{"compound": "CsInSe2", "space_group": "I4/mcm", "method": "DFT (PBEsol)", "remark": "without LO-TO splitting", "highest optical phonon frequency at Γ [1/cm]": 224}
{"compound": "wurtzite ZnTe", "space_group": "P63mc, hexagonal", "system": "pressurized to 1.5 GPa", "experiment": "ZnTe (zinc blende, F-43m) at ambient pressure: highest zone-centre phonon = 177 cm⁻¹ (single crystal, 300 K, off-resonance Raman)", "method": "DFT (PBEsol)", "remark": "without LO-TO splitting", "highest optical phonon frequency at Γ [1/cm]": 192}
{"compound": "K2NaRhF6", "space_group": "Fm-3m, cubic", "method": "DFT (PBEsol)", "remark": "without LO-TO splitting", "highest optical phonon frequency at Γ [1/cm]": 565}
{"compound": "WC-type TaN", "system": "uniaxial strain ∥ [1-100]: +0.75%", "method": "PET-OMat-S (machine-learned potential)", "remark": "without LO-TO splitting", "highest optical phonon frequency at Γ [1/cm]": 527}
{"compound": "CaPb3", "space_group": "Pm-3m, cubic", "system": "at the lattice parameters of LaPb3", "method": "PET-OMAD-S (machine-learned potential)", "remark": "without LO-TO splitting", "highest optical phonon frequency at Γ [1/cm]": 137}
{"compound": "HfNbC", "space_group": "R3m, rhombohedral", "method": "DFT (PBEsol)", "remark": "without LO-TO splitting", "highest optical phonon frequency at Γ [1/cm]": 640}
{"compound": "ZrNbMo2", "space_group": "Fm-3m, cubic", "method": "MACE-MPA-0 (machine-learned potential)", "remark": "without LO-TO splitting", "highest optical phonon frequency at Γ [1/cm]": 192}
{"compound": "Au2Na", "space_group": "Fd-3m, cubic", "method": "DFT (PBEsol)", "remark": "without LO-TO splitting", "highest optical phonon frequency at Γ [1/cm]": 208}
{"compound": "alpha-Ti", "space_group": "P63/mmc, hexagonal", "system": "ε_biax = -0.8% in the (0001) plane", "method": "GFN1-xTB (tight binding)", "remark": "without LO-TO splitting", "highest optical phonon frequency at Γ [1/cm]": 303}
{"compound": "TiTaMo2", "space_group": "P4mm, tetragonal", "method": "DFT (PBEsol)", "remark": "without LO-TO splitting", "highest optical phonon frequency at Γ [1/cm]": 281}
{"compound": "B2 MgAu", "method": "PET-OMAD-S (machine-learned potential)", "remark": "without LO-TO splitting", "highest optical phonon frequency at Γ [1/cm]": 205}
{"compound": "gamma-MoC", "space_group": "P-6m2, hexagonal", "system": "pressurized to 2.5 GPa", "method": "DFT (PBE)", "remark": "without LO-TO splitting", "highest optical phonon frequency at Γ [1/cm]": 599}
{"compound": "matlockite-type SrFBr", "space_group": "P4/nmm", "method": "DFT (PBEsol)", "remark": "without LO-TO splitting", "highest optical phonon frequency at Γ [1/cm]": 288}
{"compound": "Heusler YAu2In", "space_group": "Fm-3m", "method": "DFT (LDA)", "remark": "without LO-TO splitting", "highest optical phonon frequency at Γ [1/cm]": 158}
{"compound": "rock-salt HfC", "space_group": "Fm-3m, cubic", "method": "PET-MAD-S 1.6 (machine-learned potential)", "remark": "without LO-TO splitting", "highest optical phonon frequency at Γ [1/cm]": 411}
{"compound": "RhCuAl2", "space_group": "Fm-3m", "method": "DFT (PBE)", "remark": "without LO-TO splitting", "highest optical phonon frequency at Γ [1/cm]": 291}
{"compound": "WMoCSi", "space_group": "Pmm2, orthorhombic", "method": "PET-OMat-S (machine-learned potential)", "remark": "without LO-TO splitting", "highest optical phonon frequency at Γ [1/cm]": 537}
{"compound": "V2C", "space_group": "P-3m1, trigonal", "method": "PET-OMAD-S (machine-learned potential)", "remark": "without LO-TO splitting", "highest optical phonon frequency at Γ [1/cm]": 697}
{"compound": "α-Mg3Sb2", "system": "uniaxial strain ∥ [11-20]: -1.5%", "method": "PET-MAD-S 1.6+D3(BJ) (machine-learned potential)", "remark": "without LO-TO splitting", "highest optical phonon frequency at Γ [1/cm]": 256}
{"compound": "hcp Hf", "space_group": "P63/mmc", "system": "+4.5% shear strain between [0001] and [11-20]", "method": "DFT (PBE)", "remark": "without LO-TO splitting", "highest optical phonon frequency at Γ [1/cm]": 102}
{"compound": "cubic Laves phase SrAl2", "method": "PET-OMAD-S (machine-learned potential)", "remark": "without LO-TO splitting", "highest optical phonon frequency at Γ [1/cm]": 286}
{"compound": "AgCuSn2", "space_group": "P-3m1, trigonal", "method": "SevenNet-0 (machine-learned potential)", "remark": "without LO-TO splitting", "highest optical phonon frequency at Γ [1/cm]": 170}
{"compound": "GaAl2N2As", "space_group": "I-4m2, tetragonal", "method": "DFT (PBEsol)", "remark": "without LO-TO splitting", "highest optical phonon frequency at Γ [1/cm]": 589}
{"compound": "AgMgPdSn", "space_group": "F-43m, cubic", "method": "optB88-vdW", "remark": "without LO-TO splitting", "highest optical phonon frequency at Γ [1/cm]": 214}